LuH2 (lutetium dihydride), thin film exposing the (111) face, ~14 Å thick, outermost H replaced by N | GGA-PBEsol | calculated band gap E_g 0.00 eV
tetragonal Mg2N4SiSn (space group I-4, No. 82) | PBE+D3 | calculated band gap E_g 2.29 eV
B32 sodium thallide | r2SCAN+SOC | calculated band gap E_g 0.00 eV
α-MoO3 (space group Pnma) | PBE0@PBE | calculated band gap E_g 4.04 eV; vs lab value: band gap 3.2 eV (orthorhombic alpha-MoO3)